DFT results

Q: What does PET-OMat-S (machine-learned potential) give for ordered InP0.25Sb0.75 (R3m) (-0.75% [0001] uniaxial strain)?
A: The volume is 33.8 Å³/atom.

Measurements on unstrained Bi (R-3m) find a volume of 34.99 Å³/atom (4 K, diffraction).
Task: estimate the DFT-PBEsol result for bismuth-IV (-3% [010] uniaxial strain).
Answer: volume 30.6 Å³/atom